DFT results

- BaPbSn2O6 (space group P4/mmm): r²SCAN computed direct band gap 2.637 eV
- tetragonal rutile SnO2, -2% uniaxial strain along [001]: HSE06@PBE computed direct band gap 2.864 eV [expt.: SnO2 (P42/mnm): band gap 3.7 eV (n-type)]
- hexagonal Ga1 In1 S2 (space group P-6m2, no. 187), +3% uniaxial strain along [0001]: GW (G₀W₀@PBE) computed direct band gap 2.180 eV
- CuAu-I GaAlAs2: HSE06@PBE computed direct band gap 1.969 eV
- wurtzite ZnSe: PBE0@PBE computed direct band gap 3.123 eV [expt.: band gap 2.8 eV (wurtzite, 300 K, direct)]
- trigonal Pt1 S10 Sn4 (space group P-3m1, no. 164), on the lattice of Sn4PtSe10: HSE06 computed direct band gap 1.507 eV
- rhombohedral K1 La1 O2 (space group R-3m, no. 166), +1.2% biaxial strain in the (10-10) plane: PBEsol computed direct band gap 3.651 eV
- double perovskite MgLa2TiO6, +1.6% uniaxial strain along [100], other dimensions held: LDA computed direct band gap 3.224 eV
- orthorhombic Pb8 S3 Se5 (space group Pmmm, no. 47): PBEsol (remark: doubtful: the gap is so narrow that the bands may be crossed or inverted) computed direct band gap 0.092 eV
- orthorhombic O4 Si1 Sn1 (space group Cmmm, no. 65), -0.75% biaxial strain in the (001) plane: GW (G₀W₀@PBE) computed direct band gap 4.289 eV
- Y2InGaO6 (space group P-6m2), at 12 GPa: LDA computed direct band gap 3.004 eV
- orthorhombic Al1 Ga1 N2 (space group Pmn21, no. 31): GW (G₀W₀@PBEsol) computed direct band gap 4.370 eV
- rhombohedral Al2 N5 Sc2 Y1 (space group R3m, no. 160): PBEsol (remark: doubtful: the gap is so narrow that the bands may be crossed or inverted) computed direct band gap 1.024 eV
- Sc3Al2N5 (space group I4/mmm): HSE03 computed direct band gap 1.208 eV
- h-BN, +1% biaxial strain in the (0001) plane: HSE06@PBE computed direct band gap 4.774 eV [expt.: BN (hexagonal (h-BN), P63/mmc): smallest direct gap 6.45 eV (film, doped, 300 K, photocurrent excitation spectroscopy)]
- trigonal C1 Ge1 (space group P3m1, no. 156), -1.5% biaxial strain in the (0001) plane: PBEsol computed direct band gap 3.253 eV
- tetragonal As2 Cd1 Hf1 O8 (space group I-4m2, no. 119), -0.8% biaxial strain in the (001) plane: PBEsol computed direct band gap 3.114 eV
- rhombohedral Ru4 Si3 Sn1 (space group R3, no. 146): PBEsol (remark: doubtful: the gap is so narrow that the bands may be crossed or inverted) computed direct band gap 0.178 eV
- TiCl4 (space group P2/c): GW (G₀W₀@PBE) computed direct band gap 4.789 eV
- rhombohedral As1 Be1 K4 P1 (space group R3m, no. 160), +2.25% shear strain between [1-100] and [0001]: PBE computed direct band gap 1.020 eV
- monoclinic Al2 As2 Ga1 P1 (space group Cm, no. 8), +2.4% uniaxial strain along [100]: PBE computed direct band gap 1.399 eV
- CuPt-type InGaP2: r²SCAN computed direct band gap 1.080 eV [expt.: band gap 1.85 eV (CuPt-ordered, 298 K, ordered alloy, smallest gap observed)]
- orthorhombic Mo1 O9 W2 (space group Cmmm, no. 65), -2.25% uniaxial strain along [010], other dimensions held: HSE06@PBE computed direct band gap 2.640 eV
- cubic SrTiO3 (space group Pm-3m): HSE06 computed direct band gap 3.512 eV [expt.: smallest direct gap 3.75 eV (cubic perovskite, Γ-Γ)]
- trigonal Cd2 Se3 Zn1 (space group P3m1, no. 156), -0.75% biaxial strain in the (11-20) plane: PBE computed direct band gap 0.668 eV [expt.: unstrained Cd2 Se3 Zn1 (alloy, P63mc): band gap 1.99 eV (295 K, photoluminescence)]
- monoclinic Mo1 O6 W1 (space group P21/m, no. 11), +1% biaxial strain in the (001) plane: PBE0@PBE computed direct band gap 4.386 eV
- cubic perovskite CsCdCl3: PBEsol computed direct band gap 2.285 eV [expt.: CsCdCl3 (P63/mmc): optical gap 4.75 eV (optical absorption)]
- orthorhombic Bi1 Hf2 K1 O6 (space group Amm2, no. 38): r²SCAN computed direct band gap 4.399 eV
- Ga8PAs6Sb (space group Pmm2), +2% biaxial strain in the (001) plane: HSE06@PBE computed direct band gap 0.831 eV
- tetragonal O5 Ti1 W1 (space group I4mm, no. 107): HSE06 computed direct band gap 2.036 eV
- trigonal Al2 In1 P3 (space group P3m1, no. 156), -1.2% biaxial strain in the (0001) plane: GW (G₀W₀@PBE) computed direct band gap 2.680 eV
- monoclinic Na1 P1 Se2 (space group C2/m, no. 12): rSCAN computed direct band gap 0.856 eV